Computed values

Compound & Symmetry & Theory & Result & lab value \\
\hline
TlPrTe2 & R-3m & r²SCAN & formation energy per atom -1.28 eV atom⁻¹ & - \\
RbZnSb & #194 & r2SCAN+rVV10 & ρ_calc 4.59 g/cm^3; E_compound − E_competing phases -98 meV per atom; E_coh per atom 2.26 eV atom⁻¹ & - \\
Ni2CdIn & Fm-3m & r²SCAN & formation energy per atom -0.04 eV atom⁻¹ & - \\
NaCdAs & Pnma & GGA-PBE & net spin moment 0.00 μ_B/atom & - \\
KSnP & #186 & HSEsol & volume per atom 28.7 Å³/atom & - \\
Rh2SbTe2 & #12 & r2SCAN+rVV10 & ρ_calc 8.85 g/cm^3; E_coh per atom 4.36 eV atom⁻¹; density of states at the Fermi level 0.33 per eV per atom & - \\
TlTe & #140 & r²SCAN & volume per atom 34.4 Å³/atom & TlTe (P42/nmc): volume = 31.97 Å³/atom (diffraction) \\
Li15Lu16AuO32 & #25 & HSE & ρ_calc 7.66 g/cm^3; E_compound − E_competing phases 36 meV per atom & - \\
Na2LiAlF6 & #225 & r²SCAN & net spin moment 0.00 μ_B/atom & - \\
NaNi2CoO6 & #12 & HSE & calculated band gap Eg 2.32 eV & - \\
MgBe2N2 & #164 & derived from r2SCAN and from AFQMC on cohesion (with the RPA's size correction) & E_coh/V (AFQMC) 0.646 eV/Å³ & - \\
AgInSi2As4 & #82 & DD-r2SCANH with spin-orbit coupling & calculated band gap Eg 0.87 eV & - \\
Cs2KCd3P3 & P-62m & HSE & calculated band gap Eg 0.88 eV & - \\
Ba2PbTiO6 & #225 & GGA-PBE & net spin moment 0.00 μ_B/atom & - \\
BiOF & #98 & HSE & formation energy per atom -1.58 eV atom⁻¹ & - \\
Ni(OH)3·H2O & #7 & r²SCAN & formation energy per atom -1.00 eV atom⁻¹ & - \\